Calculated properties

formula, symmetry, case, theory, remark, result, observed
CuSrTe₂, Cmcm, -, PBEsol, -, calculated electronic band gap 0.00 eV, -
lonsdaleite (C), -, -, PET-MAD-S 1.6 (machine-learned potential), without LO-TO splitting, highest Γ-point phonon frequency 1268 cm^-1, "C (diamond, Fd-3m): highest zone-centre phonon = 1332 cm⁻¹ (single crystal, Raman)"
ordered ScAs₀.₇₅P₀.₂₅, Pm3̄m, -, HSE06, doubtful: it includes the strain energy of another functional's geometry, formation energy from the elements -1.62 eV/atom, -
UVC2, Pnma, +1.5% uniaxial strain along [001], r²SCAN, -, average volume per atom 12.0 Å³ per atom, -
Rh₂MoMn, P4/mmm, -, SevenNet-l3i5 (machine-learned potential), not the ground state, modulus of rigidity (Hill average) 60.10 GPa; polycrystalline Young's modulus (Hill) 162.1 GPa; second-order elastic constant C11 254.6 GPa; second-order elastic constant C12 94.22 GPa; second-order elastic constant C13 207.9 GPa; second-order elastic constant C33 298.3 GPa, -
NbMo5Ir2, P-4m2, -, HSE06, -, density of states N(E) averaged over approximately EF ± 0.2 eV 0.658 states/eV per atom, -
SrPb3Po4, Pm-3m, -, r²SCAN, -, formation energy from the elements -0.70 eV/atom, -
HfMnIrGe, F-43m, on the lattice of TiMnIrGe, MACE-MPA-0+D3(BJ) (machine-learned potential), -, bulk modulus 285 GPa, -
TiZr₂S₆, P3̄1m, -, r²SCAN, -, average electron effective mass 0.70 m_e, -
TiCu₂O₄, Fd3̄m, -, r²SCAN+rVV10, -, total magnetic moment per atom 0.29 μB per atom, -
AlRuO₄, P2₁/c, -, BEEF-vdW, -, total magnetic moment per atom 0.14 μB per atom, -
ordered Sc₀.₅Ga₀.₂₅Al₀.₂₅N, Cm, -, PBEsol, -, static k value 52.1, -
Pt₂SnS₄Se₂, P3m1, under biaxial strain of -0.75% in the (0001) plane, HSE06+D3, -, calculated electronic band gap 1.36 eV, -
Nb₂Sn₂PtS₁₀, P3̄m1, under 4 GPa, LDA, -, density of states N(E) averaged over approximately EF ± 0.4 eV 0.275 states/eV per atom, -
Bi₆S₂Te₇, C2/m, under biaxial strain of -3% in the (100) plane, HSE06+D3(BJ), -, calculated smallest valence-to-conduction band gap at the same k-point 1.012 eV, -
BiCu₂YO₂Se₂, Cmm2, -, GW (G₀W₀@r²SCAN), -, calculated smallest valence-to-conduction band gap at the same k-point 1.838 eV, -
ScLuSe₂, P3̄m1, -, HSE06, -, density of states N(E) averaged over approximately EF ± 0.4 eV 0.303 states/eV per atom, -
YKCs₂Br₆, Fm3̄m, -, HSE06, -, average volume per atom 41.7 Å³ per atom, -
CsIF₆, R3̄m, -, PBEsol, -, median energy of optical excitations 7.902 eV, -
AuTePSe, R3m, -, RPA@r²SCAN, -, formation energy from the elements 0.24 eV/atom, -
MoP, P63/mmc, +1% biaxial strain in the (0001) plane, PBEsol, -, density of states N(E) averaged over approximately EF ± 0.2 eV 0.415 states/eV per atom; mean magnitude of the group velocity on the Fermi surface 6.024 10⁵ m/s; energy difference ΔE with respect to the unstrained lattice 2.826 meV atom⁻¹; half-trace of the in-plane stress tensor (compression negative) 3.388 GPa, -
AlGa₂B₂As₅, P1, -, LDA, -, average electron effective mass 0.34 m_e, -
Ir₂ZnGe, Fm3̄m, -, TM, -, formation energy from the elements -0.27 eV/atom, -
Ti₂FeS₄, C2/m, under 2 GPa, MACE-MPA-0 (machine-learned potential), -, average volume per atom 15.4 Å³ per atom, -
FeSi₂, P6/mmm, -, PBEsol, -, average volume per atom 12.6 Å³ per atom, FeSi2 (P4/mmm): volume = 12.47 Å³/atom (diffraction)
Al₂Co₂IrFeTi₂, P4̄m2, -, MS-B86bl, -, density of states N(E) averaged over approximately EF ± 0.2 eV 0.256 states/eV per atom; spin polarisation near the Fermi level 99.46 %; largest on-site spin moment 0.997 Bohr magnetons, -
TaZrHfTe₆, R3, -, r²SCAN, doubtful: it includes the strain energy of another functional's geometry, formation energy from the elements -0.79 eV/atom, -
PtSn₂HfSe₈, P3m1, -, r²SCAN+rVV10, -, hole effective mass mh* harmonically averaged over directions 1.358 m_e, -
CdMgSSe, Pmm2, -, SevenNet-l3i5 (machine-learned potential), -, formation energy from the elements -0.99 eV/atom, -
Ag5PdAl9, R3, +2.4% biaxial strain in the (10-10) plane, PET-OMat-S (machine-learned potential), -, energy difference ΔE with respect to the unstrained lattice 7.694 meV atom⁻¹; half-trace of the in-plane stress tensor (compression negative) 2.792 GPa, -
ZnCo₂Fe, Fm3̄m, -, r²SCAN, -, formation energy from the elements -0.06 eV/atom, -
ordered Al₀.₇₅Ga₀.₂₅, Pm3̄m, -, r²SCAN, -, crystallographic density Dx 3.877 g/cc; mean NN distance 2.836 angstrom; lattice parameter a 4.011 angstrom; mean distance d_avg of the 12 nearest atoms from the Al site 2.836 angstrom, -